Simulation summary

Task: estimate the DFT-HSE06 result for CSi₅ (space group R32, No. 155).
Answer: mean atomic volume 16.1 A^3/atom

Q: What does mBEEF give for ZrCo₂Si₂ (space group I4/mmm, No. 139) (-1% uniaxial strain parallel to [100])?
A: The mean atomic volume is 13.0 A^3/atom.

Q: What does MACE-MPA-0 (machine-learned potential) give for Zn2HgO3 (space group C2/m)?
A: The mean atomic volume is 12.5 A^3/atom.

Task: estimate the DFT-r2SCAN result for InGa6P3As4 (space group R3m) (+1% biaxial strain in the (0001) plane).
Answer: mean atomic volume 22.8 A^3/atom

Task: estimate the MACE-MPA-0 (machine-learned potential) result for Mn₃V₆TiZr₂ (space group Immm, No. 71).
Answer: mean atomic volume 14.3 A^3/atom

Q: What does vdW-DF-cx give for NbTiSb (space group P4/nmm, No. 129)?
A: The mean atomic volume is 18.5 A^3/atom.

Task: estimate the DFT-r2SCAN result for SnCuHf (space group P6₃mc, No. 186).
Answer: mean atomic volume 18.3 A^3/atom

Task: estimate the DFT-PBEsol result for Ti₂LaB₂ (space group I4/mmm, No. 139).
Answer: mean atomic volume 16.1 A^3/atom

Q: What does LDA+SOC give for Zr4Au4AlGa3 (space group P-43m) (+1% uniaxial strain along [001])?
A: The mean atomic volume is 19.7 A^3/atom.

Task: estimate the MACE-MPA-0 (machine-learned potential) result for GaSc₃Y₄O₁₂ (space group P1̄, No. 2).
Answer: mean atomic volume 12.3 A^3/atom

Task: estimate the rVV10 result for ordered WReS₁.₅Te₂.₅ (space group P3m1, No. 156).
Answer: mean atomic volume 23.2 A^3/atom

Q: What does DFT-PBEsol give for Cu₅AuAg₂ (space group Amm2, No. 38) (under 15 GPa)?
A: The mean atomic volume is 12.4 A^3/atom.

Task: estimate the DFT (LDA) result for ordered SrTe₀.₇₅S₀.₂₅ (space group Pm3̄m, No. 221).
Answer: mean atomic volume 32.8 A^3/atom

Task: estimate the HSE06+D3(BJ) result for C₃H₆N₈ (space group P1̄, No. 2).
Answer: mean atomic volume 8.6 A^3/atom
Experimentally, C3H6N8 (P-1) has a volume of 8.57 Å³/atom (150 K, diffraction).

Task: estimate the DFT-PBEsol result for Ag₂CeK₂S₄ (space group C2/m, No. 12) (-4.5% uniaxial strain parallel to [001]).
Answer: mean atomic volume 23.1 A^3/atom

Q: What does DFT-PBEsol give for HfAu₃NaTe₄ (space group P4̄3m, No. 215)?
A: The mean atomic volume is 30.1 A^3/atom.

Task: estimate the MACE-MPA-0 (machine-learned potential) result for double perovskite MoNiBa₂O₆.
Answer: mean atomic volume 13.7 A^3/atom
As measured, it has a volume of 13.03 Å³/atom (diffraction).

Q: What does DFT-r2SCAN give for CuIrHf (space group Cmcm, No. 63)?
A: The mean atomic volume is 16.1 A^3/atom.

Task: estimate the rev-vdW-DF2 result for ordered PbSnTe₀.₅S₀.₅Se (space group Cm, No. 8).
Answer: mean atomic volume 28.6 A^3/atom

Q: What does DFT-PBEsol give for Co₆PdMn₅ (space group Cmmm, No. 65)?
A: The mean atomic volume is 11.3 A^3/atom.

Task: estimate the vdW-DF-cx result for rhombohedral CuLaO₃ (+0.5% biaxial strain parallel to (0001)).
Answer: mean atomic volume 11.5 A^3/atom
When unstrained CuLaO3 (R-3c) is measured, the volume is 11.54 Å³/atom (diffraction).

Task: estimate the DFT-PBEsol result for AgAlMo₈Nb₄Ti₂ (space group C2/m, No. 12).
Answer: mean atomic volume 15.8 A^3/atom

Q: What does DFT-r2SCAN give for ordered Cd₀.₇₅Mg₀.₂₅S₀.₅Te₀.₅ (space group Pmm2, No. 25) (+0.8% biaxial strain parallel to (100))?
A: The mean atomic volume is 29.6 A^3/atom.

Task: estimate the DFT-PBEsol result for In₂AuNi₂Cu (space group Cmmm, No. 65).
Answer: mean atomic volume 16.7 A^3/atom

Task: estimate the MACE-MPA-0 (machine-learned potential) result for IrCa₃O₆ (space group Fm3̄m, No. 225).
Answer: mean atomic volume 13.9 A^3/atom

Q: What does DFT-HSE06 give for CuZnHgBSe4 (space group I-4)?
A: The mean atomic volume is 21.1 A^3/atom.

Q: What does MACE-MPA-0 (machine-learned potential) give for AlIrO₄ (space group I4₁md, No. 109) (-1% uniaxial strain parallel to [110])?
A: The mean atomic volume is 10.1 A^3/atom.

Q: What does DFT-PBEsol give for Al₂Fe₆N (space group P4/mmm, No. 123)?
A: The mean atomic volume is 10.7 A^3/atom.

Q: What does r2SCAN+D3(BJ) give for AuCl3 (space group P21/c) (+0.75% biaxial strain in the (001) plane)?
A: The mean atomic volume is 26.1 A^3/atom.
Experimentally, unstrained AuCl3 (P21/c) has a volume of 26.81 Å³/atom (diffraction).

Q: What does DFT-PBEsol give for PtPd₂W (space group I4/mmm, No. 139) (+3% biaxial strain parallel to (001))?
A: The mean atomic volume is 15.1 A^3/atom.

Task: estimate the PET-OMat-S (machine-learned potential) result for Ir₂Fe (space group Fmmm, No. 69).
Answer: mean atomic volume 13.2 A^3/atom

Q: What does WC give for InTi₃N (space group Pm3̄m, No. 221) (-2.4% uniaxial strain parallel to [001])?
A: The mean atomic volume is 14.3 A^3/atom.